Calculated properties

MgAl2GeP4 in I-4, #82 by the study of doping limits (r2SCAN, against HSE06's band edges) -> p-type doping limit above the valence-band top 1.12 eV, n-type doping limit below the conduction-band bottom 0.51 eV, lower doping limit 0.51 eV
L12 MnPt3 in Pm-3m, #221 by r2SCAN -> net moment 1.14 μB/atom; vs lab value: saturation moment per atom = 1.03 μB (Cu3Au type, 77 K)
(001) Mg3Pt17Ga4 surface in I4/mmm, #139, slab: large by r2SCAN -> adsorption energy of CO by r2SCAN -0.38 eV
La2YAlBr3 in P4/mmm by vdW-DF2 -> net moment 0.00 μB/atom
Ca2Gd4Al7Si3O23N in C2 by r2SCAN (remark: the magnetic order is undecided) -> largest atomic moment 6.86 μB, magnetisation 0.00 T, lead of parallel spins over the best other order 0.0 meV per magnetic atom
Ba5MgSc2Mo2O15 in R-3m, #166, ion: H, by: interstitial, directions: 1 by HSE06 (on a learned potential's structures, which DFT didn't relax again where its forces were small, with any size correction from that potential's own relaxations, and in HSE06's lattice) -> migration barrier for interstitial H along the easiest path, by HSE06 0.23 eV
Ga7AlAs8 in F-43m, #216 by r2SCAN+rVV10 -> shear modulus 47 GPa, Young's modulus 117 GPa
BaLuGaSe4 in Pnma by r2SCAN+U ΔSCF, scaled to measurement -> estimated energy of Ce³⁺'s lowest 4f-5d absorption 2.62 eV
RhPb2 in I4/mcm by r2SCAN -> shear modulus 34 GPa, Young's modulus 90 GPa
Sr12Ca4BiAs3Te10 in R-3m, #166, neutral Te vacancy, Te-rich regime by r2SCAN+rVV10 -> defect formation energy 4.61 eV
(N2O)(CF4)2(PF5)5 in Cm, #8 by r2SCAN+rVV10 -> volume 13.5 Å³/atom
SnGe3(SeO3)8 in P-1, #2 by r2SCAN+rVV10 -> shear modulus 26 GPa, Young's modulus 65 GPa
TlLaThTiO6 in P4/nmm, #129 by r2SCAN -> shear modulus 27 GPa, Young's modulus 72 GPa
tetragonal inverse spinel magnesium orthostannate by r2SCAN -> electronic permittivity by r2SCAN 3.25
CaMn2P2 in P-3m1, #164 by r2SCAN, Reuss's bound at 300 K -> Reuss bulk modulus at 300 K by r2SCAN 62.0 GPa
In4Nb7Mo5O24 in Pm, #6 by r2SCAN -> net moment 0.00 μB/atom
Rb3GdMgHfO6 in P-6c2, #188 by an estimate of Ce³⁺'s light (PBEsol ΔSCF and a learned potential's force constants, scaled to measurement) -> estimated energy of Ce³⁺'s 5d-4f emission 2.02 eV
YFe2O5 in Cmc21 by r2SCAN+U -> shear modulus 44 GPa, Young's modulus 113 GPa
(0001) CoMn2V3O8 surface in R-3m, #166 by RPBE (remark: on (0001), C next to Co, O to Co and Mn) -> energy of CO2's fragments side by side in RPBE -0.74 eV
LiTi3CN3 in Pmmm by r2SCAN -> volume 9.5 Å³/atom
CsTa2Se4 in P-6m2, #187 by r2SCAN -> surface energy of the lowest termination of the easiest face 0.18 J/m², work function of the lowest termination of the easiest face 2.47 eV
Ti3TlC in Pm-3m, #221 by r2SCAN -> energy of formation -0.53 eV/atom
trititanium tetranitride in Cmmm, #65 by r2SCAN -> volume 10.5 Å³/atom
Sc2OsSi in F-43m, #216 by HSE06 -> calculated least direct gap 1.55 eV, calculated band gap with spin-orbit coupling 0.36 eV